Computed values

formula; space group; system; lab value; theory; remark; result
Al3 In2 N4 P1; I-4m2; -; -; DFT (PBEsol); -; volume 13.7 Å³/atom
TiNi6Sb; P4/mmm; -; -; SG4; -; calculated band gap 0.00 eV
Ba2TiRuO6; P4/mmm; -; -; DFT (PBEsol); without LO-TO splitting; highest zone-center phonon frequency 660 cm-1
Au8 Ni3; C2/m; -; -; MS-PBEl; doubtful: the average over energy may be far from the value at the Fermi level itself, and can even change the other way; density of states within about 0.4 eV of the Fermi level 0.991 states/eV per atom
ZnSnO2; Pmmn; -; -; DFT (PBEsol); doubtful; hole mass (harmonic mean over directions) 0.744 m_e
Cd1 Cl6 Sn1; R-3; -; -; MS0; -; volume 25.4 Å³/atom
Mo3 S1 Se3 Te2; Cm; -; -; rev-vdW-DF2; -; volume 22.0 Å³/atom
NbCo2Al6; Fmmm; -; -; DFT (PBEsol); -; "density 4.896 g/cm³; mean distance to the nearest neighbour 2.494 Å; lattice constant a 4.265 Å; lattice constant b 9.055 Å; lattice constant c 13.09 Å; mean distance from the Co site to its 14 nearest neighbours 2.777 Å"
Pd1 Pt1 Si2; P4/mmm; -; -; PET-OMat-S (machine-learned potential); -; "shear modulus (Hill average) 7.92 GPa; Young's modulus (Hill average) 23.39 GPa; energy relative to the Fm-3m structure 15.75 meV/atom; Poisson's ratio (Hill average) 0.477; longitudinal speed of sound in a polycrystal 4.154 km/s; transverse speed of sound in a polycrystal 0.876 km/s"
Br6 Ca1 La1 Na1; P3; -; -; evGW0@r2SCAN; -; calculated band gap 6.73 eV
Au6 Ba2 Ge1 Si1; P4mm; pressure: 8 GPa; -; DFT (PBEsol); doubtful: the k-mesh, or the interpolation on it, may be too coarse; density of states within about 0.2 eV of the Fermi level 0.387 states/eV per atom
body-centered cubic Ag; -; pressure: 2.5 GPa; Ag (Fm-3m) at ambient pressure: band gap = 0 eV (a metal, no gap); DFT-LDA; -; calculated band gap 0.00 eV
S4 Sc3; C2/m; -; -; PET-OMat-S (machine-learned potential); -; volume 20.3 Å³/atom
Au1 Nb1 Rh1; I4mm; -; -; N12; -; formation energy -0.30 eV/atom
Mo1 Te8 W3; Imm2; under biaxial strain of -1% in the (010) plane; -; PBE0; -; calculated band gap 1.85 eV
Ni3Sn4; C2/m; +3% shear strain between [001] and [010]; -; HSE06 hybrid DFT; -; density of states within about 0.2 eV of the Fermi level 0.310 states/eV per atom
Hg2 Mn4 S5 Se1; P3m1; -; -; HSEsol; -; net magnetic moment 1.67 μB/atom
O1 Po1 Sr2; P4/nmm; -; -; DFT (PBEsol); -; "hole mass (harmonic mean over directions) 0.497 m_e; shear modulus (Hill average) 20.40 GPa; Young's modulus (Hill average) 53.07 GPa; elastic constant C11 73.44 GPa; elastic constant C12 57.90 GPa"
CdHgZn2S4; Aem2; -; -; DFT (PBEsol); -; mean electron effective mass 0.11 m_e
Ba1 Na1 Se3 Y1; Cmcm; -; -; evGW0@r2SCAN; -; calculated band gap 2.91 eV
MoN; P63/mmc; +2.4% uniaxial strain along [1-100]; -; DFT-LDA; -; density of states within about 0.2 eV of the Fermi level 0.403 states/eV per atom
Y2Se3; Ia-3; -; -; MACE-MPA-0 (machine-learned potential); -; "longitudinal speed of sound in a polycrystal 4.104 km/s; transverse speed of sound in a polycrystal 2.176 km/s; elastic Debye temperature 234.3 K"
Rb2MgMnF6; Fm-3m; spins ferromagnetic; -; WC; -; formation energy -2.86 eV/atom
C12H12Cl4N2Ni; P-1; at the lattice parameters of C12H12Cl4N2Pd; -; rev-vdW-DF2; -; mean electron effective mass 1.03 m_e
Al1 Au1 F6; R-3; -; -; r2SCAN meta-GGA; doubtful; "lattice constant c 13.68 Å; mean distance from the Au site to its 6 nearest neighbours 2.123 Å"
Co12 Fe1 Mn3; Im-3m; at the lattice parameters of Mn3FeIr12; -; N12; -; "density of states within about 0.4 eV of the Fermi level 1.612 states/eV per atom; spin polarisation near the Fermi level -59.85 %; largest spin moment on one atom 3.330 μB"
Ag2 Ni5 Sb1; I4/mmm; -; -; r2SCAN meta-GGA; -; "elastic constant C33 193.7 GPa; elastic constant C44 87.82 GPa; Poisson's ratio (Hill average) 0.348; longitudinal speed of sound in a polycrystal 4.888 km/s; transverse speed of sound in a polycrystal 2.358 km/s; elastic Debye temperature 334.3 K"
Hf2 Ir1 Pd1 Si2; P21/c; -; -; r2SCAN meta-GGA; -; "lattice constant a 7.750 Å; lattice constant b 7.510 Å; lattice constant c 6.529 Å; density 12.44 g/cm³; mean distance to the nearest neighbour 2.544 Å; β of the conventional cell 90.05 °"
CrB-type NbB; -; -; volume = 11.39 Å³/atom (diffraction); OFR2; -; volume 11.3 Å³/atom
Si1 Ta2; I4/mmm; -; -; r2SCAN meta-GGA; -; bulk modulus 206 GPa
Cd1 K2 Sb2 Sr1; P-4m2; at the lattice parameters of Rb2SrCdSb2; -; HSE06 hybrid DFT; doubtful; hole mass (harmonic mean over directions) 0.350 m_e
Cr1 N4 Ti1 Zr2; R3m; -; -; PET-OMat-S (machine-learned potential); -; lowest optical phonon at the zone centre (negative if imaginary) 120.3 cm⁻¹